DFT results

cubic Ru2TaMg (Fm-3m) by BEEF-vdW => volume 15 Å³/atom
orthorhombic Ta3Ge2Si4 (C222) by HSE06 => volume 15 Å³/atom
Zn5GaSn (P4/mmm) by PBEsol => volume 18 Å³/atom
HgPb3Se3Te (R3m) by LDA => volume 29 Å³/atom
tetragonal Al2AsSb (I-42d), biaxial ε∥ = +2.4%, (001) plane by PET-MAD-S 1.6 (machine-learned potential) => volume 27 Å³/atom
tetragonal Pd3Co (I4/mmm) by optB86b-vdW => volume 14 Å³/atom
tetragonal AlAu2Cd (P4/mmm) by r²SCAN+SOC => volume 18 Å³/atom
trigonal SnLiRbCl6 (P312), P = 1 GPa by PBEsol => volume 28 Å³/atom
SnTeSe4 (C2/m) by optB88-vdW => volume 28 Å³/atom
tetragonal Al3Cu4Ti (P4/mmm) by N12 => volume 13 Å³/atom
cubic WPbO3 (Pm-3m) by PBEsol => volume 13 Å³/atom
orthorhombic SnS2 (Pnnm) by LDA => volume 23 Å³/atom
rhombohedral Zn3MgS2Se2 (R3m), +1% uniaxial deformation along [0001] by r²SCAN+D3(BJ) => volume 22 Å³/atom
trigonal Al4GaInP6 (P3m1) by MS0 => volume 21 Å³/atom
Sc5Co4Ni (P4/mmm), +2.4% uniaxial strain along [100] by PBEsol => volume 15 Å³/atom
rhombohedral LuLaS2 (R3m) by PBEsol => volume 22 Å³/atom
cubic PbO (Fm-3m) by LDA => volume 17 Å³/atom; vs observed: PbO (P4/nmm): volume = 19.68 Å³/atom (77 K, diffraction)
monoclinic MoW2Ta (C2/m) by MS0 => volume 16 Å³/atom
tetragonal SnIn2AgAu2 (P-4m2), biaxial ε∥ = -0.75%, (001) plane by PBEsol => volume 23 Å³/atom
TaMoSi4C6 (P3m1) by HSE06 => volume 11 Å³/atom
tetragonal CuPt2Ti (I4/mmm) by HISS => volume 14 Å³/atom
orthorhombic AlMo (Pmma) by PBEsol => volume 15 Å³/atom
trigonal Zn2Pt2YSr (P-3m1) by r2SCAN => volume 22 Å³/atom
cubic Sc3MgN (Pm-3m) by OFR2 => volume 18 Å³/atom
tetragonal SnZr2Ag (I4/mmm) by MACE-MPA-0 (machine-learned potential) => volume 21 Å³/atom
cubic NiTa3 (Pm-3n) by LDA => volume 16 Å³/atom
trigonal InNaS2 (P-3m1) by SOGGA11 => volume 22 Å³/atom; vs observed: InNaS2 (R-3m): volume = 20.76 Å³/atom (diffraction)
2H-WSe2 (P63/mmc), P = 3 GPa by r²SCAN+D3(BJ) => volume 19 Å³/atom; vs observed: WSe2 (P63/mmc) at ambient pressure: volume = 20.26 Å³/atom (diffraction)
rhombohedral ScKC2O6 (R-3) by SevenNet-0 (machine-learned potential) => volume 13 Å³/atom
cubic RhMo3 (Pm-3n) by HSE06 => volume 15 Å³/atom
orthorhombic Ga4InAs2Sb3 (Imm2), biaxial ε∥ = +2%, (001) plane by HISS => volume 28 Å³/atom
Ti3PtSe8 (P-3m1) by r²SCAN+D3(BJ) => volume 22 Å³/atom